First-principles data

tetragonal H (hydrogen) (I4/mmm), -2.4% uniaxial strain along [001]
functional: GW (G₀W₀@LDA)
computed band gap: 14.27 eV
measured: unstrained H2 (solid, P63/mmc): band gap 15.0 eV (solid molecular hydrogen)

triclinic CdRbGeAs2 (P-1), -3.6% uniaxial strain along [100]
functional: DFT-PBE
harmonic average of the effective mass of holes over crystal directions: 0.809 m0
E_strain: 2.873 meV atom⁻¹
uniaxial stress (tension positive): -0.860 GPa

tetragonal Al5RuW2 (P4/mmm)
functional: DFT-PBEsol
DOS within ~0.2 eV of EF: 0.560 states/eV per atom

monoclinic ZnPb2S2Se (Cm)
functional: HSE06@PBE
computed smallest valence-to-conduction band gap at the same k-point: 1.570 eV

hexagonal CrLaGe3 (P6_3/mmc), -3% biaxial strain in the (0001) plane
functional: DFT-PBEsol
magnetization M: 0.24 μB per atom
measured: unstrained CrLaGe3 (hexagonal, P63/mmc): saturation moment per atom 0.25 μB

D019 V3Sn (P63/mmc), at 2 GPa
functional: DFT-PBEsol
DOS within ~0.2 eV of EF: 1.336 states/eV per atom

tetragonal Sc2AgNaTe2Se2 (P4/mmm), +3.6% shear strain between [110] and [001]
functional: DFT-r2SCAN
DOS within ~0.2 eV of EF: 0.222 states/eV per atom
E_strain: 2.271 meV atom⁻¹
τ: 0.843 GPa

rhombohedral TaZrC2 (R-3m), +2% uniaxial strain along [0001]
functional: DFT-PBEsol
DOS within ~0.2 eV of EF: 0.288 states/eV per atom
average electron speed at the Fermi level: 7.220 10⁵ m/s
E_strain: 6.206 meV atom⁻¹
uniaxial stress (tension positive): 8.643 GPa

InGaS2 (P-3m1), -1.5% biaxial strain in the (0001) plane
functional: PBE+D3(BJ)
a-axis lattice constant: 3.667 Å
c lattice constant: 16.01 Å
crystal density: 4.429 g/cc
mean nearest-neighbor separation: 2.427 Å
shortest Ga–neighbor distance in the first coordination shell: 2.367 Å
maximum distance from Ga to its first-shell neighbors: 2.623 Å

tetragonal NiPtFe6 (P4/mmm), -2% biaxial strain in the (001) plane
functional: PET-OMat-S (machine-learned potential)
remark: doubtful: it relaxed to a cell whose proportions differ from the given one's by over 8%
E_strain: 2.167 meV atom⁻¹
mean in-plane stress σ∥ (positive = tensile): -1.214 GPa

tetragonal FeCo (I4_1/amd)
functional: PET-OMat-S (machine-learned potential)
formation energy from the elements: 0.04 eV/atom

3C-carborundum
functional: PBE+D3(BJ)
harmonic average of the effective mass of holes over crystal directions: 0.496 m0
measured: hole mass 0.45 m_e (3C)